DFT results

BiSnMoO₆ [P4₂nm, #102] by r2SCAN+U -> Sn 5p orbital occupancy per atom 0.9, occupied Sn 5p band center relative to the valence band maximum -5.55 eV, Mo 4d orbital occupancy per atom 3.5, occupied Mo 4d band center relative to the valence band maximum -4.81 eV, O 2p orbital occupancy per atom 4.9, occupied O 2p band center relative to the valence band maximum -3.97 eV
Hf₃Rh₅ [Pbam, #55] by DFT-r2SCAN -> unscreened Drude plasma energy 3.04 eV, lowest principal unscreened plasma frequency 2.81 eV, lowest plasmon energy 12.17 eV, solar absorptance at zero transmittance 44 %, visible light transmission (VLT) through a 10 nm film 21 %, spectral extent of optical hyperbolicity 0.00 eV
Ca2Rh12Ge7 [P-6] by DFT-r2SCAN (remark: metallic, and in good metals electrons carry most of the heat) -> B/G 2.68, longitudinal wave speed c_L 5.34 km/s, transverse sound velocity 2.66 km/s, average sound velocity 2.99 km/s, θ_D 356 K, minimum lattice thermal conductivity 0.95 W m⁻¹ K⁻¹
Ru₃Al₂Si₃ [P1̄, #2] by DFT-HSE06 -> theoretical band gap 0.6 eV
rutile VO2 [P42/mnm] by r2SCAN+U shifted to the HSE06 gap -> long-wavelength refractive index 2.71, optical dielectric constant 7.32, 589 nm refractive index 3.12, long-wavelength Δn 0.150, birefringence at 589 nm 0.322, direct absorption onset at α = 1 μm⁻¹ 2.17 eV; vs experiment: electronic permittivity = 9 (rutile, along c, 353 K, metallic phase, free-carrier contribution excluded, infrared lattice modes); VO2 (rutile, P42/mnm): refractive index = 1.332 (film, at 1500 nm, 338 K, metallic phase, CVD at 550 °C, 0.6 L/min O2, transmittance and reflectance fit)
TlOsCl₅ [P1̄, #2] by r2SCAN+rVV10 shifted to the HSE06 gap -> long-wavelength refractive index 2.36, optical dielectric constant 5.55, 589 nm refractive index 2.70, long-wavelength Δn 0.185, birefringence at 589 nm 0.426, direct absorption onset at α = 1 μm⁻¹ 1.65 eV
Ni2AuSe4 [P-1] by DFT-r2SCAN -> electronic DOS at the Fermi energy 0.59 per eV per atom
CH₂CoO₃ [R3̄, #148] by r2SCAN+U+rVV10 -> magnetic polarization J 0.16 T
BaCa₂PbCl₈ [P2/m, #10] by r2SCAN+rVV10 -> electron effective mass along [101̄] 0.55 m_0, electron effective mass along [101] 5.0 m_0, effective electron mass in the b direction 13 m_0
KAuSe₅ [Ibam, #72] by r2SCAN+rVV10 -> Se–Se nearest-neighbor distance 2.36 angstrom, closest Au–Se contact distance 2.43 angstrom, closest K–Se contact distance 3.29 angstrom
CsAuS₂ [P4/mbm, #127] by r2SCAN+rVV10 -> theoretical E_g (direct) 1.67 eV, theoretical energy gap including spin-orbit interaction 1.20 eV
TaSn2 [Fddd] by DFT-r2SCAN -> principal component of the electric field gradient at the tantalum site -28.9 ×10²¹ V/m², asymmetry parameter η of the Ta EFG tensor 0.10, Ta quadrupolar coupling constant C_Q (absolute value) 2211 MHz, Ta NQR frequency ν_NQR (highest line) 473 MHz
TaCrZn [R3̄m, #166] by DFT-r2SCAN -> net magnetization 0.1 μB per atom
Sr3Cu2O4I2 [I4/mmm] by r2SCAN+U+rVV10 -> volume 19 Å³/atom
MnTaO₄ [P1̄, #2] by r2SCAN+U -> Ta quadrupolar coupling constant C_Q (absolute value) 1434 MHz, Ta NQR frequency ν_NQR (highest line) 300 MHz
MgZn₄Ge [F4̄3m, #216] by DFT-r2SCAN -> Zn–Zn nearest-neighbor distance 2.58 angstrom, closest Mg–Zn contact distance 3.03 angstrom, closest Zn–Ge contact distance 3.03 angstrom
Ba₂SrTi₃O₉ [Cmm2, #35] by r2SCAN shifted to the HSE06 gap -> long-wavelength refractive index 2.23, optical dielectric constant 4.96, 589 nm refractive index 2.31, long-wavelength Δn 0.041, birefringence at 589 nm 0.059, Abbe no. 20
In(TeO₃)F [P2₁/c, #14] by r2SCAN+rVV10 -> B/G 1.82, longitudinal wave speed c_L 3.38 km/s, transverse sound velocity 1.90 km/s, average sound velocity 2.12 km/s, θ_D 260 K, minimum lattice thermal conductivity 0.68 W m⁻¹ K⁻¹
KPbPS₄ [Pnma, #62] by r2SCAN+rVV10 -> principal component of the electric field gradient at the potassium site 1.74 ×10²¹ V/m², asymmetry parameter η of the K EFG tensor 0.25, K quadrupolar coupling constant C_Q (absolute value) 2.54 MHz, K NQR frequency ν_NQR (highest line) 1.28 MHz, principal component of the electric field gradient at the lead site 15.0 ×10²¹ V/m², asymmetry parameter η of the Pb EFG tensor 0.52
Mo(PO₄)F [C2/m, #12] by r2SCAN+U -> F 2p orbital occupancy per atom 5.6, occupied F 2p band center relative to the valence band maximum -4.87 eV
double perovskite Pr₂MgIrO₆ by DFT-r2SCAN -> B/G 2.58, longitudinal wave speed c_L 5.64 km/s, transverse sound velocity 2.85 km/s, average sound velocity 3.19 km/s, θ_D 412 K, minimum lattice thermal conductivity 1.2 W m⁻¹ K⁻¹
CaSnSe₂ [P4/mmm, #123] by r2SCAN+rVV10 -> B/G 1.77, longitudinal wave speed c_L 4.40 km/s, transverse sound velocity 2.50 km/s, average sound velocity 2.78 km/s, θ_D 278 K, minimum lattice thermal conductivity 0.59 W m⁻¹ K⁻¹
V₂O₅ (vanadium(V) oxide) [Cc, #9] by DFT-r2SCAN -> average volume of vanadium atoms by Bader partitioning 7.2 Å^3, average volume of oxygen atoms by Bader partitioning 16.0 Å^3
Lu2Zn17 [R-3m] by DFT-r2SCAN -> volume 15 Å³/atom; vs experiment: volume = 15.85 Å³/atom (diffraction)